Computed values

crystal & symmetry & system & theory & remark & result & measured \\
\hline
Mn₈CrVTi₆ & I4/mmm, tetragonal & - & PBEsol & - & lattice parameter a 4.101 Å; unit-cell parameter c 23.32 Å; crystal density 7.025 g/cm³; average nearest-neighbour interatomic distance 2.494 Å & - \\
La₄Ge₂SSe & Cmmm, orthorhombic & - & PBEsol & - & bulk modulus K 69 GPa & - \\
SrBaCl₄ & P4/mmm, tetragonal & - & PBEsol & - & G_H 13.65 GPa; VRH-averaged elastic modulus E 36.35 GPa; C11 53.12 GPa; C12 31.45 GPa; C13 22.33 GPa & - \\
PbH₄ & I-43m, cubic & - & LDA & doubtful & directionally averaged hole effective mass (harmonic mean) 0.860 m₀ & - \\
CuSc₃O & Cmcm, orthorhombic & external pressure of 4.5 GPa & r²SCAN & - & longest Cu–neighbour distance in the first coordination sphere 2.956 Å; dilatation ΔV/V -3.862 % & - \\
Pd₃V & Fmmm, orthorhombic & (001) plane strained biaxially by +2% & PET-OMat-S (machine-learned potential) & - & cell volume per atom 15 Å³ per atom & unstrained Pd3V (I4/mmm): volume 14.34 Å³/atom (diffraction) \\
TaZr₅Si₄ & P4/m, tetragonal & - & PBEsol & - & reflectivity at 589 nm 50.22 %; refractive index n (λ = 589 nm) 3.275; k at 589 nm 2.835; refractive index n (λ = 193 nm) 2.109; k at 193 nm 2.510 & - \\
PbSi₅ & Fmm2, orthorhombic & [100] axis strained uniaxially by -1% & AM05 & - & calculated band gap E_g 0.0 eV & - \\
ZnCaO₂ & Pmmn, orthorhombic & - & vdW-DF2 & doubtful & directionally averaged hole effective mass (harmonic mean) 0.890 m₀ & - \\
C26H12Se8 & P-1 & - & r²SCAN+D3(BJ) & - & average electron effective mass 4.44 m₀ & - \\
rock-salt NaCl & Fm-3m & +1.5% biaxial strain in the (110) plane & PBEsol & - & directionally averaged hole effective mass (harmonic mean) 1.362 m₀; energy difference ΔE with respect to the unstrained lattice 1.476 meV/atom; average in-plane stress (σ_xx + σ_yy)/2 (tensile > 0) 0.706 GPa & - \\
PtLaSbO₆ & P-31c, trigonal & - & BEEF-vdW & - & ΔE relative to the P312 configuration -0.180 meV/atom & - \\